Q: What does DFT-r2SCAN give for Li6Br5Cl (space group C2/m)?
A: The V/N is 20 Å³ per atom.

Task: estimate the DFT-r2SCAN result for ErNi2Al3 (space group P6/mmm).
Answer: V/N 15 Å³ per atom

Q: What does DFT-r2SCAN give for Tl2Ga2Sb2O7 (space group P-3m1)?
A: The V/N is 19 Å³ per atom.

Q: What does r2SCAN+rVV10 give for C6H8MnN8O4 (space group Pnnm)?
A: The V/N is 10 Å³ per atom.
In the lab, it shows a volume of 10.92 Å³/atom (293 K, diffraction).